DFT results

We ran HSE06@PBE on ordered In0.25Ga0.75S [P3m1, No. 156] (uniaxial strain ε = -3% along [1-100]) and found that its theoretical smallest direct gap is 2.250 eV.
When BaSrTiSnO6 [F-43m] (-4.5% biaxial strain in the (001) plane) is calculated with GW (G0W0@PBE), the theoretical smallest direct gap is 5.294 eV.
When Ca2TiSnO6 [P4/mmm, No. 123] is calculated with DFT (r2SCAN), the theoretical smallest direct gap is 2.830 eV.
When ferroelectric lithium tantalate is calculated with PBE0@PBE, the theoretical smallest direct gap is 6.348 eV. When LiTaO3 (R3c) is measured, the smallest direct gap is 4.9 eV (298 K).
We ran DFT (PBEsol) on Ge2N2O [Cmc21] and found that its theoretical smallest direct gap is 2.682 eV.
When In2Ga3Al3N8 [Pm, No. 6] is calculated with DFT (r2SCAN), the theoretical smallest direct gap is 1.388 eV.
When sinoite (disilicon dinitride oxide) ((010) biaxial strain, ε = -2%) is calculated with hybrid DFT (HSE06), the theoretical smallest direct gap is 6.936 eV.
When RuSi [F-43m] is calculated with DFT (r2SCAN), the theoretical smallest direct gap is 0.433 eV. In the lab, RuSi (P213) shows a band gap of 0.26 eV (electrical transport).
When CsCaI2Br [Pmmm, No. 47] is calculated with GW (G0W0@LDA), the theoretical smallest direct gap is 5.552 eV.
When ordered Hf0.5Zr0.5O2 [Pc, No. 7] is calculated with hybrid DFT (HSE06), the theoretical smallest direct gap is 5.903 eV.
We ran DFT (r2SCAN) on Ge2ZrSnO6 [P4/mmm, No. 123] (pressure: 8 GPa) and found that its theoretical smallest direct gap is 2.042 eV.
When Na2TaNbO6 [Pmm2, No. 25] (pressure: 9 GPa) is calculated with LAK, the theoretical smallest direct gap is 2.824 eV.
When sodium alanate [I-4m2, No. 119] is calculated with HSE06@PBE, the theoretical smallest direct gap is 3.210 eV.
When BaCaF2Cl2 [R-3m, No. 166] (pressure: 4 GPa) is calculated with RPBE, the theoretical smallest direct gap is 3.282 eV.
When ordered W0.25Mo0.75O2 [Pmm2, No. 25] is calculated with r2SCAN+rVV10, the theoretical smallest direct gap is 1.545 eV.
When BST50 [Cm, No. 8] (uniaxial strain ε = -1% along [010]) is calculated with DFT (PBEsol), the theoretical smallest direct gap is 2.151 eV. Experimentally, BaSrTi2O6 (alloy, Pm-3m) has a smallest direct gap of 3.96 eV (film, optical transmittance).
When ice VIII (H2O) [I41/amd] (+5.4% shear strain between [110] and [001]) is calculated with HSE06@PBE, the theoretical smallest direct gap is 7.528 eV. Experimentally, unstrained H2O (ice, P63/mmc) has an optical gap of 7.4 eV (ultraviolet absorption edge).
When GaAlSb2 [R3m] (at 0.5 GPa) is calculated with GLLB-SC, the theoretical smallest direct gap is 0.522 eV.
We ran DFT-LDA on ordered Ba0.5Sr0.5O [R-3m, No. 166] (+1.5% shear, axes [0001] and [11-20]) and found that its theoretical smallest direct gap is 2.262 eV.
We ran DFT (r2SCAN) on Na4HgAs2 [R-3m, No. 166] (in the unit cell of Na4HgP2) and found that its theoretical smallest direct gap is 1.347 eV.
We ran PBE+D3(BJ) on WMo3S3Se5 [P3m1, No. 156] and found that its theoretical smallest direct gap is 1.113 eV.
We ran DFT (PBEsol) on Zn5SSe2Te2 [Imm2, No. 44] (uniaxial strain ε = -1.6% along [100]) and found that its theoretical smallest direct gap is 0.901 eV.
We ran hybrid DFT (HSE06) on SnPtS4 [P2/m] and found that its theoretical smallest direct gap is 1.757 eV.
We ran PBE0 on hafnium silicate [P-3m1, No. 164] and found that its theoretical smallest direct gap is 6.001 eV.
We ran hybrid DFT (HSE06) on MgCdSc4O8 [F-43m, No. 216] and found that its theoretical smallest direct gap is 5.335 eV.
We ran B3PW91 on sphalerite-type cadmium telluride and found that its theoretical smallest direct gap is 1.847 eV. Experimentally, it has a band gap of 1.5 eV (bulk).
When AuAlCl4 [C2/m] is calculated with B3LYP, the theoretical smallest direct gap is 3.351 eV.
We ran r2SCANh on Bi4AsO4I [C2/m, No. 12] and found that its theoretical smallest direct gap is 1.077 eV.
When K2SbNbO6 [Pm, No. 6] (+3% shear, axes [100] and [010]) is calculated with r2SCAN+rVV10, the theoretical smallest direct gap is 2.136 eV.
When ordered InP0.5As0.5 [P-4m2, No. 115] is calculated with GW (G0W0@PBE), the theoretical smallest direct gap is 0.588 eV.
When InBNP [P3m1] is calculated with SCAN (remark: doubtful: the gap is so narrow that the bands may be crossed or inverted), the theoretical smallest direct gap is 0.083 eV.
We ran HSEsol on RbNaPb2I6 [P4/mmm, No. 123] and found that its theoretical smallest direct gap is 1.431 eV.